Calculated properties

Li₄O₈TlY₃ in P4̄m2
functional: DFT (r2SCAN)
magnetic moment: 0.0 Bohr magnetons per atom

potassium fluoroboratoberyllate in R32
functional: DD-r2SCANH
computed band-gap energy: 11.2 eV
measured: optical gap = 8.43 eV (UV absorption edge)

Co7Mn2Se8 in R3m
functional: DFT (r2SCAN)
magnetic moment: 0.2 Bohr magnetons per atom

PdPtI8 in I41
functional: r2SCAN+rVV10
calculated density: 6.16 g/cm^3
formation energy with respect to competing phases: 15 meV/atom
cohesive energy of the solid: 2.37 eV atom⁻¹